{"compound": "VO₂", "space_group": "I4₁/amd", "method": "revPBE", "remark": "doubtful: it includes the strain energy of another functional's geometry", "energy relative to the I4/mmm structure [meV/atom]": 116.3}
{"compound": "WO3", "space_group": "Pbca", "method": "r2SCAN", "volume [Å³/atom]": 13.7, "expt.": "WO3 (P21/c): volume 13.24 Å³/atom (diffraction)"}
{"compound": "TaW₄Mo₃", "space_group": "Cmmm", "system": "[010] axis strained uniaxially by -1%", "method": "r2SCAN", "density of states within about 0.2 eV of the Fermi level [states/eV per atom]": 0.417, "energy relative to the unstrained cell [meV/atom]": 1.849, "uniaxial stress, positive in tension [GPa]": -3.553}
{"compound": "NaAg2", "space_group": "Fd-3m", "system": "at 2.5 GPa", "method": "PW91", "density of states within about 0.2 eV of the Fermi level [states/eV per atom]": 0.270, "shear modulus (Hill average) [GPa]": 30.30, "Young's modulus (Hill average) [GPa]": 79.11, "elastic constant C11 [GPa]": 97.51, "elastic constant C12 [GPa]": 52.95, "elastic constant C44 [GPa]": 37.23}
{"compound": "LaYAl₂O₆", "space_group": "P4/mmm", "system": "(001) biaxial strain, ε = +3%", "method": "SCAN", "calculated band gap [eV]": 3.13}
{"compound": "Cu₂ZnSnO₄", "space_group": "P3̄m1", "system": "(0001) biaxial strain, ε = -2.4%", "method": "PBE", "remark": "doubtful: the smearing may have much effect on the result", "net magnetic moment [μB/atom]": 0.00}
{"compound": "WMoCuAl5", "space_group": "P4/mmm", "system": "+0.8% biaxial strain in the (001) plane", "method": "PBE", "volume [Å³/atom]": 14.9}
{"compound": "Ga3PAsSb", "space_group": "P3m1", "method": "PBEsol", "volume [Å³/atom]": 23.7}